[r2SCAN+U+rVV10] Pb2Mn3O8 in C2/m: ΔH_f = -1.7 eV per atom
[r2SCAN+rVV10] Cs2LiCuTeSe in P4/nmm: ΔH_f = -1.0 eV per atom
[r2SCAN+rVV10] orthorhombic Gd2Si2O7 in Pnma: ΔH_f = -3.5 eV per atom
[DFT-r2SCAN] LaNb7O19 in P321: ΔH_f = -3.0 eV per atom
[DFT-r2SCAN] CaC2O4 in Pmna: ΔH_f = -2.0 eV per atom; vs measured: CaC2O4 (phase not stated): formation enthalpy = -1360.6 kJ/mol (single crystal, 298 K)
[DFT-r2SCAN] Mg2Pd7CdB2 in Cmmm: ΔH_f = -0.5 eV per atom
[DFT-r2SCAN] Cs2MgI2Cl2 in I4/mmm: ΔH_f = -1.9 eV per atom
[DFT-r2SCAN] BaAgAl4Si2 in R-3m: ΔH_f = -0.2 eV per atom
[r2SCAN+rVV10] Ta3Te2 in P4/nmm: ΔH_f = -0.2 eV per atom
[r2SCAN+rVV10] TiNb12Se25 in Pm: ΔH_f = -1.0 eV per atom
[r2SCAN+rVV10] Ca15GeSe6S10 in Im-3m: ΔH_f = -2.3 eV per atom
[r2SCAN+rVV10] MgSb2O6 in P321: ΔH_f = -2.0 eV per atom; vs measured: MgSb2O6 (bystromite (tetragonal), P42/mnm): formation enthalpy = -1743 kJ/mol (powder, 298.15 K, high-temperature oxide melt solution calorimetry)